First-principles data

Cr3Si-type V3Ge / r²SCAN (remark: without LO-TO splitting) / maximum zone-center phonon frequency (no LO-TO splitting): 279 1/cm
ordered Sc0.5In0.5N in P3m1 / r²SCAN (remark: without LO-TO splitting) / maximum zone-center phonon frequency (no LO-TO splitting): 571 1/cm
Ba2IrZnN in P4/mmm, -2% uniaxial strain along [110] / rev-vdW-DF2 (remark: without LO-TO splitting) / maximum zone-center phonon frequency (no LO-TO splitting): 782 1/cm
ordered Cd0.2Hg0.2Zn0.6S0.6Te0.4 in Cm / PBEsol (remark: without LO-TO splitting) / maximum zone-center phonon frequency (no LO-TO splitting): 313 1/cm
ordered Cs0.5Rb0.5VP2 in F-43m / PET-MAD-S 1.6 (machine-learned potential) (remark: without LO-TO splitting) / maximum zone-center phonon frequency (no LO-TO splitting): 475 1/cm
K2 Nb1 O6 Sn1 in Fm-3m / PBEsol (remark: without LO-TO splitting) / maximum zone-center phonon frequency (no LO-TO splitting): 817 1/cm
lithia in Fm-3m, shear strain of +6.75% between the [001] and [110] directions / PBEsol (remark: without LO-TO splitting) / maximum zone-center phonon frequency (no LO-TO splitting): 546 1/cm [lab value: unstrained Li2O (antifluorite, Fm-3m): highest zone-centre phonon = 520 cm⁻¹ (powder, Raman spectroscopy)]
Au1 Bi1 O6 Sr2 in C2/m / r²SCAN (remark: without LO-TO splitting) / maximum zone-center phonon frequency (no LO-TO splitting): 679 1/cm
Ba1 Ir1 Rh1 Sn2 in I-4m2 / PBEsol (remark: without LO-TO splitting) / maximum zone-center phonon frequency (no LO-TO splitting): 217 1/cm
rhombohedral indium(II) selenide, shear strain of +2.25% between the [1-100] and [11-20] directions / r2SCAN+D3(BJ) (remark: without LO-TO splitting) / maximum zone-center phonon frequency (no LO-TO splitting): 228 1/cm [lab value: unstrained InSe (gamma (layered), R3m): highest zone-centre phonon = 227 cm⁻¹ (Raman)]
ordered AlP0.25As0.5Sb0.25 in P-42m / PBEsol (remark: without LO-TO splitting) / maximum zone-center phonon frequency (no LO-TO splitting): 388 1/cm
NbP2 in C2/m, +3.6% uniaxial strain along [010], other dimensions held / PBEsol (remark: without LO-TO splitting) / maximum zone-center phonon frequency (no LO-TO splitting): 428 1/cm
Au5 Tl1 in Cmmm / HSE06 (remark: without LO-TO splitting) / maximum zone-center phonon frequency (no LO-TO splitting): 119 1/cm
ordered Rb0.5K0.5Br in Fm-3m / PBEsol (remark: without LO-TO splitting) / maximum zone-center phonon frequency (no LO-TO splitting): 88 1/cm
Al1 Ga2 P1 Sb2 in Imm2 / PET-OMAD-S (machine-learned potential) (remark: without LO-TO splitting) / maximum zone-center phonon frequency (no LO-TO splitting): 377 1/cm
MgCd3SSe3 in R3m, +2% biaxial strain in the (0001) plane / PBEsol (remark: without LO-TO splitting) / maximum zone-center phonon frequency (no LO-TO splitting): 294 1/cm
C2 Ga1 O6 Rb1 in R-3, keeping the RbAlC2O6 lattice / PBEsol (remark: without LO-TO splitting) / maximum zone-center phonon frequency (no LO-TO splitting): 1419 1/cm
ordered Ga0.25Al0.75P0.5Sb0.5 in R3m, shear strain of +2.4% between the [11-20] and [1-100] directions / r²SCAN (remark: without LO-TO splitting) / maximum zone-center phonon frequency (no LO-TO splitting): 435 1/cm
ordered In0.8Al0.2As0.2P0.8 in R3m / r²SCAN (remark: without LO-TO splitting) / maximum zone-center phonon frequency (no LO-TO splitting): 436 1/cm
Al2 N1 P1 in P-4m2 / HSE06 (remark: without LO-TO splitting) / maximum zone-center phonon frequency (no LO-TO splitting): 624 1/cm
CsIBr2 in R-3m / PET-OMAD-S+D3(BJ) (machine-learned potential) (remark: without LO-TO splitting) / maximum zone-center phonon frequency (no LO-TO splitting): 177 1/cm
cubic perovskite BaMoO3 in Pm-3m, -3% uniaxial strain along [111] / HSE06 (remark: without LO-TO splitting) / maximum zone-center phonon frequency (no LO-TO splitting): 566 1/cm
ordered Ga0.75Al0.25As0.5P0.5 in Pmm2 / r²SCAN (remark: without LO-TO splitting) / maximum zone-center phonon frequency (no LO-TO splitting): 428 1/cm
ZrMo2N in P4/nmm, on the lattice of ZrNb2N / PET-OMAD-S (machine-learned potential) (remark: without LO-TO splitting) / maximum zone-center phonon frequency (no LO-TO splitting): 449 1/cm